When Nb2Pd (No. 69) (-1% biaxial strain in the (100) plane) is calculated with HSE06 hybrid DFT (remark: doubtful: differences from other cells or methods may come from unequal k-meshes, smearings or other settings; without LO-TO splitting), the top zone-centre optical mode is 239 1/cm.
We ran r2SCAN+D3(BJ) on Au2CuPS4 (No. 82) (remark: without LO-TO splitting) and found that its top zone-centre optical mode is 453 1/cm.
When LiZrRhPb (No. 216) is calculated with BLYP (remark: without LO-TO splitting), the top zone-centre optical mode is 321 1/cm.
When BiCuSeO (P4/nmm) (at 12 GPa) is calculated with r2SCAN meta-GGA (remark: without LO-TO splitting), the top zone-centre optical mode is 470 1/cm.
We ran r2SCAN meta-GGA on barium metatitanate (No. 148) (remark: without LO-TO splitting) and found that its top zone-centre optical mode is 686 1/cm. In experiments on BaTiO3 (tetragonal perovskite, P4mm), the highest zone-centre phonon is 520 cm⁻¹ (powder, 300 K, Raman spectroscopy).
When ordered Cs0.5Rb0.5BiS2 (No. 5) is calculated with DFT (PBEsol) (remark: without LO-TO splitting), the top zone-centre optical mode is 297 1/cm.
We ran HSE06 hybrid DFT on PtPdGe4 (No. 123) (remark: without LO-TO splitting) and found that its top zone-centre optical mode is 209 1/cm.
When Mn2CoGa (No. 99) (on the lattice of Mn2CoAl) is calculated with r2SCAN meta-GGA (remark: without LO-TO splitting), the top zone-centre optical mode is 282 1/cm.
We ran rVV10 on VHgBr4 (C2/m) (remark: not the ground state; without LO-TO splitting) and found that its top zone-centre optical mode is 230 1/cm.
We ran DFT (PBEsol) on In2Ga2AlSb5 (Imm2) (remark: without LO-TO splitting) and found that its top zone-centre optical mode is 300 1/cm.
We ran Stillinger-Weber (force field) on Cd4Zn2SeS3Te2 (C2) (-1.5% biaxial strain in the (001) plane) (remark: without LO-TO splitting) and found that its top zone-centre optical mode is 416 1/cm.
When W (Pm-3n) is calculated with DFT (PBEsol) (remark: without LO-TO splitting), the top zone-centre optical mode is 257 1/cm.